DFT results

Task: estimate the SevenNet-0 (machine-learned potential) result for ScGdTe<sub>2</sub> in R-3m, No. 166.
Answer: G<sub>H</sub> 22.96 GPa, VRH Young's modulus 60.95 GPa, elastic stiffness c11 95.10 GPa, elastic stiffness c12 32.32 GPa, elastic stiffness c13 51.96 GPa and elastic stiffness c33 67.39 GPa

Q: What does DFT-PBE give for a sheet of GeSb2SeTe3 (+2% uniaxial strain along a shortest lattice vector)?
A: The calculated lowest direct bandgap is 0.711 eV.

Task: estimate the DFT-PBEsol result for an ultrathin sheet of CrCoS<sub>2</sub>Cl<sub>2</sub>.
Answer: mean nearest-neighbour distance 2.273 angstrom, thickness between the outermost atoms 5.239 angstrom, lattice constant a 3.320 angstrom, lattice parameter b 4.531 angstrom and mean bond length between the Cl site and its 2 nearest neighbours 2.296 angstrom

Task: estimate the mBJ result for BaPbZr2O6 in Cm (remark: doubtful).
Answer: hole conductivity effective mass (directional harmonic mean) 1.899 m₀

Q: What does DFT (LDA) give for a sheet of VWSe4 (on the lattice of MoWSe4)?
A: The net magnetic moment μ is 0.00 μB per atom.

Task: estimate the r2SCAN+D3(BJ) result for GeTiO<sub>4</sub> in P6<sub>3</sub>mc, No. 186.
Answer: electron effective mass m* 4.17 m₀

Q: What does PET-MAD-S 1.6 (machine-learned potential) give for GeSi<sub>5</sub>C<sub>5</sub>Sn in Pm, No. 6 (+2% (001) biaxial strain)?
A: The cell volume per atom is 12.9 Å^3/atom.

Task: estimate the DFT-PBE result for TiZrO<sub>4</sub> in P-4m2, No. 115.
Answer: lattice constant a 3.514 angstrom, c 5.280 angstrom, mass density 5.174 g/cm^3 and mean nearest-neighbour distance 1.989 angstrom
Experimentally, TiZrO4 (orthorhombic, Pbcn) has a density of 5.15 g/cm³ (theoretical density from unit cell).

Task: estimate the LDA (VWN) result for beta-InSe.
Answer: calculated lowest direct bandgap 0.180 eV
Experimentally, it has a band gap of 1.34 eV (as the energy of the lowest free exciton, at 17 K, by optical absorption, on a single crystal).

Q: What does DFT-PBEsol give for Ti5Ge3 in P63/mcm (+1.5% uniaxial strain along [0001])?
A: The lattice constant a is 7.481 angstrom, the c is 5.226 angstrom, the mass density is 5.995 g/cm^3, the mean nearest-neighbour distance is 2.574 angstrom, the minimum distance from Ge to its nearest neighbors is 2.561 angstrom and the largest Ge–ligand distance in the first coordination shell is 3.089 angstrom.
In experiments on unstrained Ti5Ge3 (D8_8, P63/mcm), a = 7.54, c = 5.22 Å.

Q: What does DFT-PBEsol give for Al<sub>2</sub>BiLaO<sub>6</sub> in P4<sub>2</sub>/mcm, No. 132 (under uniaxial strain of +1% in the [100] direction)?
A: The cell volume per atom is 10.8 Å^3/atom.

Task: estimate the PET-OMat-S+D3(BJ) (machine-learned potential) result for Ga<sub>3</sub>Sc<sub>2</sub>YN<sub>6</sub> in C2, No. 5 (+0.5% (010) biaxial strain).
Answer: E(ε) − E(0) 0.692 meV/atom and average in-plane stress (σ<sub>xx</sub> + σ<sub>yy</sub>)/2 (tensile > 0) 2.006 GPa

Q: What does PBE+D3(BJ) give for L10 AuAg in P4/mmm (+3% uniaxial strain along [100])?
A: The lowest zone-centre optic mode frequency (negative when imaginary) is 105.0 cm⁻¹.

Q: What does hybrid DFT (HSE06) give for c-ZrO<sub>2</sub>?
A: The calculated lowest direct bandgap is 5.483 eV.
In the lab, ZrO2 (monoclinic, P21/c) shows a smallest direct gap of 5.3 eV (electron energy loss spectroscopy).

Task: estimate the PET-MAD-S 1.6 (machine-learned potential) result for trigonal Te.
Answer: G<sub>H</sub> 8.21 GPa, VRH Young's modulus 21.35 GPa, elastic stiffness c11 22.61 GPa, elastic stiffness c12 9.06 GPa, elastic stiffness c13 17.69 GPa and elastic stiffness c33 45.56 GPa
Measurements on Te (P3221) find a shear modulus of 16.7 GPa (polycrystal, 298 K), a Young's modulus of 41 GPa, a C11 of 34.4 GPa (single crystal), a C12 of 8.45 GPa (single crystal), a C13 of 24.9 GPa (trigonal, single crystal, constant electric field) and a C33 of 72.2 GPa (single crystal, 295 K, sound velocity).

Q: What does DFT-PBEsol give for NbTa<sub>4</sub>N<sub>5</sub> in Amm2, No. 38 (-2% (001) biaxial strain)?
A: The cell volume per atom is 10.3 Å^3/atom.